First-principles data

Formula, Symmetry, Case, Method, Remark, Theoretical bandgap energy [eV], lab value
PrBiSe2Cl2, P4mm, -, PBE+D3(BJ), doubtful, 0.2, -
ZrNbSi2, Pmmm, at 5 GPa, PBE, -, 0.0, -
Ba2PCl, R-3m, -, HSE06@PBE, -, 1.8, -
CsCdF2I, Pmmm, "+1% biaxial strain in the (001) plane, other dimensions held", PBE+D3(BJ), -, 2.2, -
SnGeSe2, -, "atomically thin sheet, uniaxially strained by +2% along a shortest lattice vector, transverse dimensions unchanged", HSE06, "doubtful: the k-points may have missed a band edge, or a crossing of bands", 1.8, -
NiIrSi2, P21, under an applied pressure of 12 GPa, PBEsol, -, 0.0, -
double perovskite LiSr2ReO6, Fm-3m, -, HSE06@PBE, -, 3.4, -
GaAl2P3, P3m1, -, GW (G0W0 from PBE), -, 2.2, -
WSe3, P-421m, -0.8% (001) biaxial strain, HSE06, -, 0.7, -
Na3AsS4, I-43m, keeping the Na3PS4 lattice, GW (G0W0 from PBE), -, 3.0, -
SnSi2CGe2, Imm2, -, WC, -, 0.0, -
Ge2SiN4, Cc, -, PBE0@PBE, -, 4.7, -
HfTi3AlN3, P-3m1, under uniaxial strain of +1% in the [0001] direction, HSE06, -, 0.0, -
ZnGeN2, R3m, under uniaxial strain of +1% in the [0001] direction, PBE, -, 0.0, "unstrained ZnGeN2 (beta-NaFeO2-type orthorhombic, Pna21): band gap = 3.4 eV (powder, UV-vis diffuse reflectance)"
Sc2InGaO6, R3, -2.25% uniaxial strain along [11-20], PBEsol, -, 3.0, -
CuMgHBr2, P2/m, -, PBEsol, -, 1.4, -